Q: What does GGA-PBEsol give for HfZr2CN2 in P-3m1 (remark: without LO-TO splitting)?
A: The highest zone-center phonon frequency is 596 cm-1.

Q: What does GGA-PBEsol give for TaW3 in Pm-3m (remark: without LO-TO splitting)?
A: The highest zone-center phonon frequency is 197 cm-1.

Task: estimate the PET-OMAD-S (machine-learned potential) result for hexagonal PtPb (remark: without LO-TO splitting).
Answer: highest zone-center phonon frequency 155 cm-1

Q: What does GGA-PBE give for CaB₆ (calcium boride) in Pm3̄m (remark: without LO-TO splitting)?
A: The highest zone-center phonon frequency is 1258 cm-1.
Experiment gives it a highest zone-centre phonon of 1279 cm⁻¹ (powder, Raman at ambient pressure).

Task: estimate the PET-OMAD-S (machine-learned potential) result for Heusler HfPd₂Al (at 4 gigapascals) (remark: without LO-TO splitting).
Answer: highest zone-center phonon frequency 252 cm-1

Q: What does GGA-PBEsol give for BN (boron nitride) in F4̄3m (-4.5% (001) biaxial strain, out-of-plane dimension fixed) (remark: without LO-TO splitting)?
A: The highest zone-center phonon frequency is 1173 cm-1.
Experiment gives unstrained BN (zinc blende, F-43m) a highest zone-centre phonon of 1055 cm⁻¹ (UV Raman).

Task: estimate the GGA-PBEsol result for ordered Ga₀.₅Al₀.₅N in R3m (remark: without LO-TO splitting).
Answer: highest zone-center phonon frequency 778 cm-1

Q: What does GGA-PBEsol give for CsCl in P63/mmc (remark: without LO-TO splitting)?
A: The highest zone-center phonon frequency is 108 cm-1.
As measured, CsCl (Pm-3m) has a highest zone-centre phonon of 101 cm⁻¹ (film, far-infrared transmission).

Q: What does GGA-PBEsol give for ZnO (zinc monoxide) (uniaxial strain ∥ [0001]: +0.75%) (remark: without LO-TO splitting)?
A: The highest zone-center phonon frequency is 535 cm-1.
As measured, unstrained ZnO (P63mc) has a highest zone-centre phonon of 551.7 cm⁻¹ (single crystal, 10 K, inelastic neutron scattering).

Q: What does GGA-PBEsol give for Ge2Si in I41/amd (+3% biaxial strain in the (001) plane) (remark: without LO-TO splitting)?
A: The highest zone-center phonon frequency is 382 cm-1.

Q: What does GGA-PBEsol give for RuCuNb2 in P4/mmm (remark: without LO-TO splitting)?
A: The highest zone-center phonon frequency is 216 cm-1.

Q: What does GGA-PBEsol give for TaRuRhTi in P4mm (remark: without LO-TO splitting)?
A: The highest zone-center phonon frequency is 283 cm-1.

Task: estimate the GGA-PBEsol result for NbIrCo2 in P4/mmm (remark: without LO-TO splitting).
Answer: highest zone-center phonon frequency 241 cm-1

Q: What does GGA-PBEsol give for TiSiSe in P4/nmm (remark: without LO-TO splitting)?
A: The highest zone-center phonon frequency is 403 cm-1.

Q: What does GGA-PBEsol give for rock-salt lithium chloride in Fm3̄m ((001) in-plane biaxial strain of +2.4%) (remark: without LO-TO splitting)?
A: The highest zone-center phonon frequency is 249 cm-1.
As measured, LiCl (Fm-3m) has a highest zone-centre phonon of 201 cm⁻¹ (film, far-infrared transmission).

Task: estimate the GGA-PBEsol result for B2 nickel monoaluminide (remark: without LO-TO splitting).
Answer: highest zone-center phonon frequency 304 cm-1

Task: estimate the GGA-PBEsol result for NbVMo in I4mm (remark: without LO-TO splitting).
Answer: highest zone-center phonon frequency 260 cm-1

Q: What does GGA-PBEsol give for fluorite-type SrCl2 in Fm-3m (+3% biaxial strain in the (001) plane) (remark: without LO-TO splitting)?
A: The highest zone-center phonon frequency is 188 cm-1.

Q: What does GGA-PBEsol give for full-Heusler ScAu₂Al (remark: without LO-TO splitting)?
A: The highest zone-center phonon frequency is 237 cm-1.

Q: What does GGA-PBEsol give for delafossite ScCuO₂ in R3̄m (remark: without LO-TO splitting)?
A: The highest zone-center phonon frequency is 696 cm-1.

Q: What does GGA-PBEsol give for rock-salt TiC in Fm-3m (remark: without LO-TO splitting)?
A: The highest zone-center phonon frequency is 540 cm-1.

Q: What does GGA-PBEsol give for zinc-blende cadmium monosulfide in F4̄3m (uniaxial strain ∥ [111]: +3.6%) (remark: without LO-TO splitting)?
A: The highest zone-center phonon frequency is 228 cm-1.
In the lab, CdS (F-43m) shows a highest zone-centre phonon of 246 cm⁻¹ (film, 4.1 nm, 100 K, in situ resonant Raman).

Task: estimate the MACE-MPA-0 (machine-learned potential) result for In₂GaAs₂Sb in I4̄m2 (remark: without LO-TO splitting).
Answer: highest zone-center phonon frequency 215 cm-1

Task: estimate the PET-OMAD-S (machine-learned potential) result for NaNCSe in R3m (remark: without LO-TO splitting).
Answer: highest zone-center phonon frequency 2033 cm-1
Experiment gives NaNCSe (Pnma) a highest zone-centre phonon of 2101 cm⁻¹ (powder, Raman).

Task: estimate the rev-vdW-DF2 result for ZrN (zirconium(III) nitride) in Fm3̄m (at the lattice parameters of TiN) (remark: without LO-TO splitting).
Answer: highest zone-center phonon frequency 729 cm-1

Q: What does r²SCAN give for In2PSb in R-3m (remark: without LO-TO splitting)?
A: The highest zone-center phonon frequency is 186 cm-1.

Task: estimate the GGA-PBE result for rock-salt caesium bromide (remark: without LO-TO splitting).
Answer: highest zone-center phonon frequency 64 cm-1
Measurements on CsBr (Pm-3m) find a highest zone-centre phonon of 76.39 cm⁻¹ (measured phonon dispersion).

Q: What does GGA-PBE give for alpha-molybdenum diboride in P6/mmm (at 5 gigapascals) (remark: without LO-TO splitting)?
A: The highest zone-center phonon frequency is 843 cm-1.

Task: estimate the GGA-PBEsol result for Heusler YCu₂In (remark: without LO-TO splitting).
Answer: highest zone-center phonon frequency 192 cm-1

Task: estimate the r²SCAN result for half-Heusler titanium cobalt antimonide (remark: without LO-TO splitting).
Answer: highest zone-center phonon frequency 262 cm-1
Experimentally, it has a highest zone-centre phonon of 264 cm⁻¹ (half-Heusler, 300 K, Raman spectroscopy).

Q: What does GGA-PBEsol give for Au₂S (digold sulfide) in Pn3̄m (remark: without LO-TO splitting)?
A: The highest zone-center phonon frequency is 410 cm-1.

Task: estimate the GGA-PBEsol result for TaW₂Mo in Pmmm (remark: without LO-TO splitting).
Answer: highest zone-center phonon frequency 254 cm-1